DFT results

- Rb2SrSn2Se4 in #12, (010) surface plane, d_slab = 6.3 Å: PBEsol surface energy 0.39 J/m²
- Ir2InO6 in #162: r2SCAN (remark: doubtful: the cell's symmetry or starting geometry may have kept it from a lower structure) net moment 0.33 μB per atom
- Pt6AuSn in #123, Ga_Au defect, 1/4 substitution: HSE06 substitution energy -2.54 eV
- Ca6RhPt in #38: PBEsol density of states within about 0.4 eV of the Fermi level 0.577 states/eV per atom
- Cu2InMnSe4 in I-42m, Ga substituting for In, 1 in 4: MACE-MPA-0 (machine-learned potential) substitution energy -0.15 eV
- hafnium diantimonide (HfSb2) in #129, Sb_Hf^{×} defect, supercell size: 24 atoms, chemical potential limit: Sb-rich: r2SCAN defect formation energy 1.35 eV
- ilmenite-type zinc metatitanate in #148, vanadium on the zinc site, x_V = 25%: HSE06 computed widest gap near the Fermi level 2.812 eV, computed gap between filled and empty levels 1.716 eV, net spin moment of the cell 3 μB, largest spin moment on one atom 2.306 μB [observed: undoped ZnTiO3 (R-3): band gap = 3.1 eV]
- SrZn in #62, (001) surface plane, d_slab = 15.5 Å: r2SCAN mean distance to the nearest neighbour 2.897 Å, distance between the film's outermost nuclei 14.03 Å, shortest distance between two atoms 2.527 Å
- ytterbium dibromide (YbBr2) in #61: HSE06 volume 30.9 Å³ per atom [observed: YbBr2 (Pnnm): volume = 33.46 Å³/atom (diffraction)]
- Sc3RuPt2 in #164, (10-10) surface plane, d_slab = 3.9 Å: PET-OMAD-S (machine-learned potential) surface energy 1.73 J/m²
- MnP-type PdSi in Pnma, Ti substituting for Pd, 1 in 16: HSE06 density of states within about 0.4 eV of the Fermi level 0.262 states/eV per atom
- Co2Sn3 in P63/mmc: r2SCAN volume 18.3 Å³ per atom